orthorhombic CoNiSi in Pnma, No. 62 / PBEsol / lattice constant a: 4.909 Å / lattice constant b: 3.643 Å / lattice constant c: 6.986 Å / density: 7.747 g/cm³ / mean distance to the nearest neighbour: 2.282 Å / shortest distance between two atoms: 2.279 Å; vs experiment: a = 4.964 Å (powder, Guinier X-ray diffraction, on the paper's own axes)
rhombohedral HfWCGe in R3m, No. 160, oxygen atom occupying a carbon lattice site (O_C), 1 in 7 / r2SCAN / lattice constant a: 3.229 Å / lattice constant c: 19.65 Å / mean distance from the doped site to its 6 nearest neighbours: 2.374 Å / change in volume per atom: 1.311 %
hexagonal BAs in P-6m2, No. 187 / rev-vdW-DF2 / lattice constant a: 3.371 Å / lattice constant c: 7.409 Å / density: 3.904 g/cm³ / mean distance to the nearest neighbour: 1.946 Å / mean spacing of the layers: 3.704 Å; vs experiment: BAs (F-43m): density 5.22 g/cm³
rhombohedral Y2Sc2InN5 in R-3m, No. 166, selenium atom occupying a nitrogen lattice site (Se_N) (next to 6 Sc), 6.67% Se / r2SCAN / lattice constant a: 3.390 Å / lattice constant c: 40.78 Å / mean distance from the doped site to its 6 nearest neighbours: 2.581 Å / change in volume per atom: 4.384 %
monoclinic PtPdTe2S2 in Pm, No. 6 / PBE+D3(BJ) / lattice constant a: 4.722 Å / lattice constant b: 3.825 Å / lattice constant c: 6.643 Å
Nb3W2Mo in P3m1 / PBE / lattice constant a: 4.564 Å / lattice constant c: 5.604 Å / density: 12.19 g/cm³ / mean distance to the nearest neighbour: 2.784 Å / shortest distance between two atoms: 2.780 Å
rock-salt CsF, potassium atom occupying a cesium lattice site (K_Cs), 1 in 16 / r2SCAN / lattice constant a: 5.977 Å / mean distance from the doped site to its 6 nearest neighbours: 2.812 Å / change in volume per atom: -1.832 %
rhombohedral Nb2CN in R-3m, No. 166 / PBEsol / lattice constant a: 3.128 Å / lattice constant c: 15.33 Å / density: 8.124 g/cm³ / mean distance to the nearest neighbour: 2.187 Å / shortest distance between two atoms: 2.162 Å
Ga2Al3As3Sb2 in Cm, Ge substituting for Al (site 2 of 3), 1 in 9 / PBEsol / lattice constant a: 7.232 Å / lattice constant b: 4.172 Å / lattice constant c: 17.01 Å / mean distance from the doped site to its 4 nearest neighbours: 2.552 Å / change in volume per atom: 0.633 %
SbBN2 in P-3m1, C substituting for N (next to 3 B), 1 in 16 / rev-vdW-DF2 / lattice constant a: 2.876 Å / lattice constant c: 15.60 Å / mean distance from the doped site to its 3 nearest neighbours: 1.705 Å / change in volume per atom: -0.691 %
CoNiCu in P3m1 / PBEsol / lattice constant a: 2.463 Å / lattice constant c: 6.096 Å / density: 9.393 g/cm³ / mean distance to the nearest neighbour: 2.434 Å / shortest distance between two atoms: 2.419 Å
trigonal Mg2ZnO3 in P-3m1, No. 164, nitrogen atom occupying an oxygen lattice site (N_O) (next to 3 Mg and 3 Zn), under +3% of biaxial strain in the (0001) plane ({111} on the underlying cubic axes), 1 in 12 / PBEsol / lattice constant a: 3.086 Å / lattice constant c: 7.223 Å / mean distance from the doped site to its 6 nearest neighbours: 2.140 Å / change in volume per atom: 0.414 %
tetragonal Sr2ZrTiO6 in I4/m, No. 87 / r2SCAN / lattice constant a: 5.651 Å / lattice constant c: 8.113 Å
NiAs-type NiBi, antimony atom occupying a bismuth lattice site (Sb_Bi), 6.25% Sb / PBEsol / lattice constant a: 4.093 Å / lattice constant c: 5.164 Å / mean distance from the doped site to its 6 nearest neighbours: 2.614 Å / change in volume per atom: -0.744 %
rhombohedral WMoS4 in R3m, No. 160, vanadium atom occupying a molybdenum lattice site, 1 in 4 / PBE+D3(BJ) / lattice constant a: 3.162 Å / lattice constant c: 35.34 Å / mean distance from the doped site to its 6 nearest neighbours: 2.348 Å / change in volume per atom: -1.498 %
ZrTa5C6 in C2/m / PBE / lattice constant a: 10.08 Å / lattice constant b: 4.513 Å / lattice constant c: 6.380 Å / density: 12.88 g/cm³ / mean distance to the nearest neighbour: 2.238 Å / β of the conventional cell: 108.4 °